compound  symmetry  system  method  theoretical lowest direct bandgap [eV]  expt.
Se  P3121  -2% biaxial strain in the (0001) plane  HSE06  0.912  unstrained Se (P3221): smallest direct gap = 1.95 eV (at an unstated temperature)
ordered Zr0.5Ti0.5Se2  P-4m2  -  r2SCAN  0.342  -